First-principles data

Crystal, Space group, Method, Energy of formation [eV/atom], observed
palladium iridium sulfide (Pd2Ir2S5), #33, r2SCAN+rVV10, -0.34, -
Mg3TiO5, P63/mmc, r2SCAN meta-GGA, -2.91, -
aluminum germanide (Al6Ge), #225, r2SCAN meta-GGA, 0.21, -
GeS3, #1, r2SCAN+rVV10, -0.27, -
BaCaSn4, R-3m, r2SCAN meta-GGA, -0.60, -
Mn3Ir7Al6, P4mm, r2SCAN meta-GGA, -0.84, -
wurtzite aluminum antimonide, #186, r2SCAN+rVV10, -0.23, "AlSb (F-43m): formation enthalpy -50.4 kJ/mol, or -0.261 eV per atom"
titanium gallium silicide (Ti2GaSi), #127, r2SCAN meta-GGA, -0.67, -
nickel gallium oxide (NiGaO3), #14, r2SCAN+U, -1.46, -
YAg3PdO4, Pnma, r2SCAN+rVV10, -1.28, -
yttrium gold oxide (YAu3O3), #194, r2SCAN meta-GGA, -1.19, -
Ca2Nb2O6F, Fd-3m, DFT (PBEsol), -3.01, -
cesium magnesium fluoride (CsMgF3), #221, r2SCAN meta-GGA, -3.46, -
lanthanum nickel antimonide (La4NiSb5), #129, r2SCAN+rVV10, -1.20, -
strontium zinc gallium sulfide (SrZnGa2S5), #4, r2SCAN meta-GGA, -1.23, -
copper magnesium zirconium sulfide (Cu2MgZrS4), #82, r2SCAN meta-GGA, -1.11, -